Calculated properties

δ-TaN in Fm-3m by BLYP => ΔHf -0.71 eV per atom; vs observed: TaN (phase not stated): formation enthalpy = -252.3 kJ/mol (298 K)
A15 AuTi3 by RPBE => ΔHf -0.35 eV per atom
AgSbO3 in Fd-3m by revPBE => ΔHf -0.82 eV per atom
PbFCl-type LaOCl by HSE06 => ΔHf -3.34 eV per atom; vs observed: formation enthalpy = -1011 kJ/mol, or -3.493 eV/atom
D023 Al3Hf by BEEF-vdW => ΔHf -0.40 eV per atom; vs observed: formation enthalpy = -148 kJ/mol (powder, 300 K, high-temperature direct drop calorimetry)
eta′-Sn5Cu6 by PBE => ΔHf -0.01 eV per atom; vs observed: formation enthalpy = -77.4 kJ/mol (η', 298 K)
VCu2RbS4 in Ama2 by r2SCAN => ΔHf -0.99 eV per atom
TiCl4 in P21/c by BEEF-vdW, with its ensemble's spread => ΔHf -1.77 eV per atom
Fe2BaSe3 in Pnma by r2SCAN0 => ΔHf -1.34 eV per atom
Mo3Zn2O8 in P63mc by BEEF-vdW => ΔHf -1.78 eV per atom
EuSe2 in I4/mcm by revPBE => ΔHf -1.28 eV per atom
KBO2 in R-3c by PET-MAD (a learned potential that was trained on r2SCAN), at its own relaxed structure and not DFT's => ΔHf -2.48 eV per atom; vs observed: formation enthalpy = -994.96 kJ/mol (298 K)
In2Eu3P4 in Pnnm by revPBE => ΔHf -0.86 eV per atom
SnCdNa2S4 in C2 by HSE06+D3 => ΔHf -0.92 eV per atom
CdEr2S4 in Fd-3m by PBE+D3 => ΔHf -1.73 eV per atom
L12 Al3Sc by MACE-MPA-0 (a learned potential that was trained on PBE), at its own relaxed structure and not DFT's => ΔHf -0.45 eV per atom; vs observed: formation enthalpy = -174 kJ/mol, or -0.451 eV/atom (L12 ordered cubic, 300 K)
Fe2As in P4/nmm by vdW-DF2 => ΔHf 0.10 eV per atom
Ba2BiInS5 in Cmc21 by revPBE => ΔHf -1.22 eV per atom
Li2SO4·H2O in P21 by B3LYP => ΔHf -1.73 eV per atom; vs observed: formation enthalpy = -411.57 kcal/mol for Li2SO4(H2O) (298 K)
Ba6Ge25 clathrate by revPBE => ΔHf -0.28 eV per atom
Rh2TiSn in I4/mmm by revPBE+D3 => ΔHf -0.81 eV per atom
1T-TiSe2 by optB86b-vdW => ΔHf -1.15 eV per atom
alpha-SnO by HSE06, corrected for spin-orbit coupling => ΔHf -1.20 eV per atom; vs observed: formation enthalpy = -285.8 kJ/mol (298 K, Barin thermochemical tables)
ThOTe in P4/nmm by BEEF-vdW (remark: it relaxed far from the starting structure) => ΔHf -2.64 eV per atom